Computed values

Crystal & Symmetry & Case & observed & Functional & Remark & Computed band gap [eV] \\
\hline
C$_{14}$H$_{14}$N$_{4}$S$_{4}$ & #2 & - & - & r2SCAN+D3(BJ) & doubtful: the gap is so narrow that the bands may be crossed or inverted & 0.08 \\
BaIrCu2 & R-3m & - & - & HISS & - & 0.00 \\
NbAs & I41md & +2.25% shear strain between [100] and [001] & unstrained NbAs (I41md): band gap = 0 eV (a metal, no gap) & HSE03 & - & 0.00 \\
Mn$_{3}$Pb & #221 & - & - & PBEsol+DMFT & not the ground state & 0.00 \\
PbGe$_{9}$ & #119 & ε$_{biax}$ = -0.5% in the (100) plane & - & optPBE-vdW & - & 0.00 \\
Sc$_{2}$CF$_{2}$ & #166 & - & - & r2SCAN+D3(BJ) & - & 1.25 \\
TiRuRhTl & #216 & - & - & LDA (VWN) & - & 0.00 \\
A15 V$_{3}$Ge & - & sheared by +1.12% between the [001] and [110] axes & unstrained V3Ge (Pm-3n): band gap = 0 eV (a metal, no gap) & HSE12 & - & 0.00 \\
Na2AlGaSSe3 & P1 & - & - & WC & - & 2.38 \\
CsRbK$_{2}$Sr$_{4}$Bi$_{4}$ & #107 & ε$_{biax}$ = -0.8% in the (001) plane & - & HSE06 & - & 1.16 \\
SrMnSb$_{2}$ & #129 & - & - & TPSS & - & 0.00 \\
HfTa$_{3}$V$_{4}$ & #123 & - & - & BLYP & - & 0.00 \\
TaSn$_{2}$S$_{4}$Se$_{2}$ & #156 & - & - & HSE06+D3(BJ) & - & 0.00 \\
Pd$_{3}$In$_{4}$ & #12 & - & - & MS-B86bl & - & 0.00 \\
Zn2SiO4-V & Imma & - & Zn2SiO4 (willemite, R-3): band gap = 5.4 eV & HSE06 & - & 4.14 \\
In6S7 & P21/m & -1.5% biaxial strain in the (001) plane & unstrained In6S7 (P21/m): band gap = 0.75 eV (intrinsic dark conductivity) & HSE06 & - & 0.81 \\
Zr2GeBiTe2 & P-4m2 & - & - & HSE06+D3(BJ) & - & 0.00 \\
HfSiSe & #129 & ε$_{biax}$ = +1% in the (100) plane & - & r²SCAN & - & 0.00 \\
MoVS$_{2}$Se$_{2}$ & #187 & - & - & r2SCAN+D3(BJ) & - & 0.00 \\
Al6 Co1 Cu2 Ir1 & P3m1 & - & - & optB88-vdW & - & 0.00 \\
ZrTaS$_{2}$Te$_{2}$ & #156 & - & - & HSE06+D3(BJ) & - & 0.00 \\
dry ice (CO$_{2}$) & - & external pressure of 8 GPa & - & HSE06+D3 & - & 9.21 \\
Sr2RuAgZn6 & C2/m & - & - & HSE12s & - & 0.00 \\
Hf$_{2}$Ge & #140 & ε$_{biax}$ = +0.8% in the (110) plane & unstrained Hf2Ge (I4/mcm): band gap = 0 eV (metallic, no gap) & r²SCAN & - & 0.00 \\
Nb$_{11}$Ta & #65 & external pressure of 3 GPa & - & r2SCAN+D3(BJ)-ATM & - & 0.00 \\
Y$_{2}$Pt$_{5}$Si$_{2}$ & #123 & - & - & HSE06 & - & 0.00 \\
ZrGa$_{2}$F$_{8}$ & #12 & - & - & PBEsol & - & 3.84 \\
W$_{3}$CrB$_{4}$ & #44 & uniaxially strained by -1.5% along [100] & - & PBEsol+DMFT & - & 0.00 \\
LaCoGa$_{5}$ & #123 & - & - & r²SCAN & - & 0.00 \\
FeMg6Ge2 & P-62m & -4.5% biaxial strain in the (11-20) plane, other dimensions held & - & HSE03 & - & 0.00 \\
Ti$_{4}$InN$_{2}$S & #187 & - & - & HSE06 & - & 0.00 \\
Bi5As4Te & Immm & - & - & LAK & - & 0.00 \\